According to DFT-PBEsol, CuPt-ordered InGaAs2 (R3m) has a mean atomic volume of 25.5 Å³ per atom.
At the DFT-PBEsol level, LuGaO3 (R3c) shows a mean atomic volume of 11.1 Å³ per atom.
At the DFT-r2SCAN level, C3 Hf2 Ti1 (P-3m1, no. 164) shows a mean atomic volume of 11.7 Å³ per atom.
According to PBE+D4, AlGaP2 (P-4m2) has a mean atomic volume of 20.2 Å³ per atom.
At the MACE-MPA-0+D3(BJ) (machine-learned potential) level, CdZnO2 (Cm) shows a mean atomic volume of 14.2 Å³ per atom.
According to MACE-MPA-0 (machine-learned potential), HZO (HfZrO$_{4}$) (I4$_{1}$/a, no. 88) has a mean atomic volume of 11.5 Å³ per atom.
According to rigid-ion Morse (force field), Ge1 Mg2 O6 Sn1 (Cm, no. 8) has a mean atomic volume of 11.9 Å³ per atom.
According to PET-MAD-S 1.6 (machine-learned potential), B2 LaMg has a mean atomic volume of 31.6 Å³ per atom. As measured, it has a volume of 31.17 Å³/atom (diffraction).
According to DFT-r2SCAN, SnPb3Ge4 (Amm2) has a mean atomic volume of 31.1 Å³ per atom.
At the PET-OMat-S (machine-learned potential) level, Cu6PtNi (P-6m2) shows a mean atomic volume of 12.3 Å³ per atom.
According to PET-OMat-S (machine-learned potential), Ag1 Au1 Co1 Ga1 (P4mm, no. 99) has a mean atomic volume of 15.2 Å³ per atom.
According to rigid-ion Morse (force field), Ba1 O6 Sr1 Ti1 Zr1 (Pmm2, no. 25) (remark: doubtful) has a mean atomic volume of 13.5 Å³ per atom.
At the PBE+D3 level, AlNO4 (I-4) shows a mean atomic volume of 11.0 Å³ per atom.
According to MACE-MPA-0 (machine-learned potential), nickel chromate (NiCrO$_{4}$) (Cmcm, no. 63) has a mean atomic volume of 12.3 Å³ per atom. In the lab, NiCrO4 (Cmcm) shows a volume of 11.57 Å³/atom (diffraction).
At the PBE+D3(BJ) level, arsenic selenide (As$_{2}$Se$_{3}$) (C2/m, no. 12) shows a mean atomic volume of 22.8 Å³ per atom. As measured, it has a volume of 23.13 Å³/atom (diffraction).
At the DFT-r2SCAN level, Bi2 Ca1 (Cmcm, no. 63) shows a mean atomic volume of 31.3 Å³ per atom. Experiment gives it a volume of 30.82 Å³/atom (diffraction).
According to DFT-PBEsol, C2 Si1 W1 (P3m1, no. 156) has a mean atomic volume of 11.5 Å³ per atom.
At the DFT-PBE level, Ga6 N5 P1 (P31m, no. 157) shows a mean atomic volume of 13.0 Å³ per atom.
At the SevenNet-l3i5 (machine-learned potential) level, BaCa2PbO (P4/mmm) shows a mean atomic volume of 27.4 Å³ per atom.
According to SevenNet-l3i5 (machine-learned potential), Ti5CoIn2N2 (I4/mmm) (remark: not the ground state) has a mean atomic volume of 14.2 Å³ per atom.
According to DFT-PBEsol, CsMgBr3 (P6_3/mmc, #194) has a mean atomic volume of 31.9 Å³ per atom.
At the DFT (LDA) level, Hg2Zn3S4Se (Imm2) shows a mean atomic volume of 21.5 Å³ per atom.
At the DFT-PBEsol level, Cd4 Hg1 Mg1 Se6 (Cm, no. 8) shows a mean atomic volume of 28.0 Å³ per atom.
At the DFT-PBE level, Co1 In1 Ni1 Zr2 (Cmmm, no. 65) shows a mean atomic volume of 17.2 Å³ per atom.